Computed values

DFT-PBEsol run on orthorhombic Ti2CoRuPt2Cu2 (No. 47), superlattice, 2/2 stacking finished: ρ_calc = 12.25 g/cm^3, ⟨dNN⟩ = 2.579 Å, cell parameter a = 3.538 Å, unit-cell parameter b = 3.751 Å, lattice parameter c = 15.79 Å, average distance from Co to its 12 nearest neighbors = 2.622 Å
DFT-PBEsol run on orthorhombic In2AlGaAs2P2 (No. 25), superlattice, 2/2 stacking finished: harmonic average of the effective mass of holes over crystal directions = 0.130 mₑ
DFT-PBE run on GeSe2 (germanium(IV) selenide), 2D slab, two monolayers in the same orientation, selenium above selenium finished: WF = 5.5 eV
DFT-r2SCAN run on trigonal Ti2MoWC2 (No. 156), superlattice, 2/2 stacking (remark: doubtful: it includes the strain energy of another functional's geometry) finished: E_form = -0.5 eV/atom
DFT (LDA) run on trigonal CdHgZn2S2Se2 (No. 156), superlattice, 1/1 stacking finished: me* = 0.06 mₑ
SCAN run on TiS2 (titanium disulphide), 2D slab, bilayer, 180° twist, S on top of S finished: electron affinity = 5.9 eV
DFT-PBE run on hcp gold (No. 194) finished: atomic volume = 18 Å^3/atom; vs measured: volume = 17.77 Å³/atom (diffraction)
PBE+D3(BJ) run on Sb2Se2Te, sheet, two layers, parallel, Se over Te (remark: doubtful) finished: electron affinity = 4.1 eV
SevenNet-l3i5 (machine-learned potential) run on trigonal Rb2Au6P2IBr (No. 156), superlattice, 1/1 stacking finished: bulk modulus K = 12 GPa
rSCAN run on cubic Cu (copper) (No. 225) finished: calculated electronic band gap = 0.0 eV; vs measured: band gap = 0 eV (a metal, no gap)
DFT-PBEsol run on monoclinic In4AsPSb2 (No. 7), superlattice, 2/2 stacking finished: E_form = -0.1 eV/atom
PET-OMAD-S (machine-learned potential) run on trigonal TiNbCN (No. 156) finished: atomic volume = 10 Å^3/atom
PBE+D3(BJ) run on InS (indium(II) sulfide), 2D slab finished: electron affinity = 4.6 eV
DFT-PBE run on orthorhombic Ti2TaNbSi2Ge2 (No. 25), superlattice, 1/1 stacking finished: average distance from Nb to its 12 nearest neighbors = 2.853 Å
DFT-r2SCAN run on orthorhombic YNiCo (No. 74) (remark: doubtful: it includes the strain energy of another functional's geometry) finished: E_form = -0.2 eV/atom
GW (G0W0 from PBE) run on rhombohedral ScInGaAlO6 (No. 146), superlattice, 1/1 stacking finished: calculated electronic band gap = 4.8 eV
DFT-PBEsol run on WTeO6 (R-3), 1 + 1 superlattice finished: harmonic average of the effective mass of holes over crystal directions = 4.421 mₑ
RPBE run on EuCd2Sb2 (P-3m1) finished: highest spin moment of any atom = 7.013 μB
DFT (LDA) run on BiSbSeTe2, 2D slab, bilayer, parallel stacking, Te over Sb finished: calculated electronic band gap = 0.5 eV
SevenNet-0 (machine-learned potential) run on rhombohedral LaYLuAlO6 (No. 146), superlattice, 1/1 stacking finished: bulk modulus K = 145 GPa
optB88-vdW run on Sb2Se3 (diantimony triselenide), 2D slab, bilayer, parallel stacking, Se over Sb finished: interlayer binding energy of the bilayer = 0.339 J m-2
PBE+D3(BJ) run on HfSTe, sheet, two layers, turned 180°, S over Hf finished: density of states within about 0.2 eV of the Fermi energy = 0.302 states/eV per atom, interlayer binding energy of the bilayer = 0.407 J m-2
DFT-PBEsol run on tetragonal ZnFeCo2 (No. 123) finished: density of states within about 0.4 eV of the Fermi energy = 0.820 states/eV per atom, spin polarisation of the electronic states near the Fermi level = -41.57 %, highest spin moment of any atom = 2.685 μB
DFT-PBE run on Sn4TeSSe2 (P4/mmm), 1 + 1 superlattice finished: E_form = -0.4 eV/atom